Simulation summary

layered perovskite Sr2RuO4 (I4/mmm) | PBE | isotropic modulus of rigidity 61.2 GPa | polycrystalline elastic modulus E 160 GPa | isotropic transverse contraction ratio 0.304 | C$_{11}$ 227 GPa | C$_{12}$ 135 GPa | C$_{13}$ 71.1 GPa; vs experiment: shear modulus 66.79 GPa (single crystal, 295 K), C11 235 GPa (single crystal, 4 K, pulse-echo ultrasound), C12 128 GPa (single crystal, 4 K, pulse-echo ultrasound), C13 85 GPa (tetragonal layered perovskite, single crystal, 4 K, resonant ultrasound spectroscopy)
face-centered cubic Pd | BLYP | B$_{0}$ 133 GPa; vs experiment: bulk modulus 180 GPa (fcc)
Mn3Ta2O8 (I41/a) | rVV10 | computed band gap 1.49 eV
rock-salt MgS (Fm-3m) | optB86b-vdW (remark: without LO-TO splitting) | maximum zone-center phonon frequency (no LO-TO splitting) 237 cm^-1; vs experiment: highest zone-centre phonon 240 cm⁻¹ (infrared spectroscopy)